Computed values

1. TiMn₂P₁₂ (space group C2/c, monoclinic): PBE a-axis length 16.04 Å, b 5.799 Å, unit-cell parameter c 10.65 Å, angle β between the conventional lattice vectors a and c 115.2 °
2. Sc₂Ge₂Te₅ (space group P3̄m1, trigonal), +2.4% uniaxial deformation along [112̄0]: rev-vdW-DF2 a-axis length 4.179 Å, density ρ 5.579 g/cm^3, average nearest-neighbor distance ⟨dNN⟩ 2.916 Å, shortest Te nearest-neighbour distance 2.842 Å, largest Te–ligand distance in the first coordination shell 3.088 Å, average strain perpendicular to the loading direction -0.592 %
3. YLuSi₂O₇ (space group C2, monoclinic), +2.25% uniaxial deformation along [010]: PBEsol a-axis length 6.755 Å, b 9.050 Å, unit-cell parameter c 4.686 Å, density ρ 5.130 g/cm^3, average nearest-neighbor distance ⟨dNN⟩ 1.744 Å, shortest Y nearest-neighbour distance 2.233 Å
4. Cu₂ZnSnSe₄ (CZTSe) (space group I4̄2m, tetragonal), under biaxial strain of -1.6% in the (001) plane: PBEsol a-axis length 5.575 Å, unit-cell parameter c 11.56 Å, density ρ 5.797 g/cm^3, average nearest-neighbor distance ⟨dNN⟩ 2.413 Å, shortest Se nearest-neighbour distance 2.379 Å, largest Se–ligand distance in the first coordination shell 2.581 Å [observed: unstrained Cu2ZnSnSe4 (I-42m): a = 5.688, c = 11.401 Å (powder XRD); unstrained Cu2ZnSnSe4 (stannite, I-42m): density 5.67 g/cm³ (298 K)]
5. In₃Ga₂P₂As₃ (space group R3m, rhombohedral): r²SCAN a-axis length 4.133 Å, unit-cell parameter c 50.87 Å, density ρ 5.101 g/cm^3, average nearest-neighbor distance ⟨dNN⟩ 2.484 Å, shortest As nearest-neighbour distance 2.510 Å, largest As–ligand distance in the first coordination shell 2.639 Å
6. Ta₃Ge₄Si₂ (space group C222, orthorhombic), +1% uniaxial deformation along [001]: r²SCAN a-axis length 4.902 Å, b 8.488 Å, unit-cell parameter c 6.747 Å, density ρ 10.52 g/cm^3, average nearest-neighbor distance ⟨dNN⟩ 2.619 Å, shortest Ta nearest-neighbour distance 2.634 Å
7. Zr₂TaTiSi₄ (space group Pm, monoclinic), +2% uniaxial deformation along [100]: PBEsol a-axis length 5.241 Å, b 3.705 Å, unit-cell parameter c 6.657 Å, density ρ 6.727 g/cm^3, average nearest-neighbor distance ⟨dNN⟩ 2.534 Å, shortest Zr nearest-neighbour distance 2.689 Å
8. Hf₂SSe₂Te (space group Cm, monoclinic), -2.4% uniaxial deformation along [001]: PBE+D3(BJ) a-axis length 25.76 Å, b 3.749 Å, unit-cell parameter c 6.297 Å, density ρ 7.569 g/cm^3, average nearest-neighbor distance ⟨dNN⟩ 2.642 Å, shortest S nearest-neighbour distance 2.527 Å
9. TaNbO₅ (space group Pmn2₁, orthorhombic), under biaxial strain of -3% in the (001) plane: PBEsol a-axis length 3.719 Å, b 3.784 Å, unit-cell parameter c 13.30 Å, density ρ 6.279 g/cm^3, average nearest-neighbor distance ⟨dNN⟩ 1.900 Å, shortest O nearest-neighbour distance 1.851 Å
10. Pt5Ni3Ge2Si6 (space group Pm), +2.25% uniaxial strain along [100]: PBE a-axis length 8.282 Å, b 3.525 Å, unit-cell parameter c 8.120 Å, density ρ 10.29 g/cm^3, average nearest-neighbor distance ⟨dNN⟩ 2.389 Å, shortest Ge nearest-neighbour distance 2.450 Å
11. GaAl₄PAs₄ (space group R3m, rhombohedral), under biaxial strain of -2% in the (0001) plane: PBE a-axis length 3.941 Å, unit-cell parameter c 49.72 Å, density ρ 3.786 g/cm^3, average nearest-neighbor distance ⟨dNN⟩ 2.425 Å, shortest As nearest-neighbour distance 2.437 Å, largest As–ligand distance in the first coordination shell 2.476 Å
12. NiAgIn₄ (space group I422, tetragonal), under biaxial strain of +1% in the (001) plane: PBE a-axis length 6.858 Å, unit-cell parameter c 5.428 Å, density ρ 8.141 g/cm^3, average nearest-neighbor distance ⟨dNN⟩ 2.846 Å, shortest In nearest-neighbour distance 2.912 Å, largest In–ligand distance in the first coordination shell 3.644 Å
13. SnGe (space group I4̄m2, tetragonal), under biaxial strain of +0.5% in the (110) plane: PBE a-axis length 5.560 Å, unit-cell parameter c 3.096 Å, density ρ 6.639 g/cm^3, average nearest-neighbor distance ⟨dNN⟩ 2.886 Å, shortest Ge nearest-neighbour distance 2.886 Å, largest Ge–ligand distance in the first coordination shell 3.096 Å
14. Mg₃ZnCd₂S₃Se₃ (space group Cm, monoclinic), -1.5% uniaxial deformation along [010]: r²SCAN a-axis length 7.178 Å, b 12.18 Å, unit-cell parameter c 7.158 Å, density ρ 3.932 g/cm^3, average nearest-neighbor distance ⟨dNN⟩ 2.455 Å, shortest S nearest-neighbour distance 2.358 Å
15. In2AlP2Sb (space group Imm2), +1% uniaxial strain along [001]: r²SCAN a-axis length 4.189 Å, b 4.236 Å, unit-cell parameter c 18.15 Å, density ρ 4.540 g/cm^3, average nearest-neighbor distance ⟨dNN⟩ 2.538 Å, shortest Al nearest-neighbour distance 2.442 Å
16. Sn₂SSe₂Te (space group P3m1, trigonal), under 4 GPa: PBE+D3(BJ) a-axis length 3.725 Å, unit-cell parameter c 11.82 Å, density ρ 6.488 g/cm^3, average nearest-neighbor distance ⟨dNN⟩ 2.754 Å, shortest S nearest-neighbour distance 2.613 Å, largest S–ligand distance in the first coordination shell 2.613 Å